DFT results

W3MoN4 (space group Fmm2)
functional: DFT (PBEsol)
average volume per atom: 10.0 A^3/atom

Zn4Sn2S3Se3 (space group Cm, monoclinic)
functional: DFT (PBEsol)
remark: without LO-TO splitting
highest-frequency Γ mode without LO–TO splitting: 348 1/cm

CuHg2InS4 (space group Cm, monoclinic)
functional: DFT (r2SCAN)
mean distance d_avg of the 4 nearest atoms from the Cu site: 2.336 Å

Ta3Mo4 (space group R3m, rhombohedral)
functional: DFT (PBEsol)
average volume per atom: 16.2 A^3/atom

SiSe2 (space group Ibam, orthorhombic)
functional: r2SCAN+rVV10
m_h* (harmonic average over directions): 1.476 m_e

CoRu6Cu5 (space group Immm, orthorhombic)
functional: PET-OMat-S (machine-learned potential)
average volume per atom: 12.9 A^3/atom

NaHS (space group Cmme, orthorhombic)
functional: HSE06+D3(BJ)
computed band gap E_g: 4.31 eV

Pb2Mg2SSe3 (space group P4mm), -1.5% biaxial strain in the (110) plane
functional: DFT (r2SCAN)
computed band gap E_g: 1.33 eV

WCo2Pt (space group I-4m2, tetragonal), magnetic moments reversed on every other (100) plane
functional: DFT (PBEsol)
ρ: 16.43 g/cm³
mean nearest-neighbor separation: 2.577 Å

La2Zr2O7 (space group P21, monoclinic)
functional: SevenNet-0 (machine-learned potential)
E_f: -3.46 eV atom⁻¹
observed: La2Zr2O7 (Fd-3m): formation enthalpy -4102 kJ/mol (powder, 298 K, high-temperature oxide melt drop solution calorimetry)

LiLa2AuO2S2 (space group P-4m2, tetragonal)
functional: DFT (PBEsol)
m_h* (harmonic average over directions): 0.580 m_e
G_VRH: 37.13 GPa
Hill Young's modulus E_H: 96.84 GPa
elastic modulus C11: 161.3 GPa
elastic modulus C12: 50.77 GPa

InAl5P2As4 (space group P3m1, trigonal), under 1.5 GPa
functional: DD-RSH-CAM
computed band gap E_g: 1.34 eV

Ca4AsS2Cl (space group I4/mmm, tetragonal)
functional: WC
average volume per atom: 23.7 A^3/atom

Ti5Ge (space group P-62m, hexagonal)
functional: DFT (r2SCAN)
electronic density of states near the Fermi level (within about 0.2 eV): 1.073 states/eV per atom

Ag3PS4 (space group I-42m, tetragonal)
functional: evGW@r2SCAN
computed band gap E_g: 2.41 eV
observed: Ag3PS4 (Pmn21): band gap 2.43 eV (powder, diffuse reflectance)

PbFBr, sheet
functional: HSE03
computed band gap E_g: 3.83 eV

CsNaGeF6 (space group P312, trigonal)
functional: PET-MAD-S 1.6 (machine-learned potential)
bulk modulus K: 26 GPa

beta-Bi2O3, (001) plane strained biaxially by -0.5%
functional: SCAN
computed direct gap E_g,dir: 1.817 eV
observed: unstrained Bi2O3 (β, tetragonal, P-421c): band gap 2.58 eV

C6H4F8N2O6 (space group P-1, triclinic), -1% strain applied along the [100] axis
functional: r2SCAN+rVV10
average volume per atom: 10.1 A^3/atom
observed: unstrained C6H4F8N2O6 (P-1): volume 11.69 Å³/atom (293 K, diffraction)

beta-O (space group R-3m, rhombohedral)
functional: r2SCAN+rVV10
m_h* (harmonic average over directions): 3.632 m_e
maximum local spin moment: 0.832 Bohr magnetons

LuCoF5 (space group C2/c)
functional: WC
magnetization M: 0.43 μB/atom

HfTa2Pt2S10 (space group C2/m, monoclinic)
functional: BEEF-vdW
electronic density of states near the Fermi level (within about 0.4 eV): 0.300 states/eV per atom

FeGa6Ge2 (space group P-62m, hexagonal)
functional: AM05
E_f: -0.01 eV atom⁻¹

Hf9Ta2NbO3 (space group P-3m1, trigonal)
functional: DFT (PBEsol)
electronic density of states near the Fermi level (within about 0.4 eV): 0.667 states/eV per atom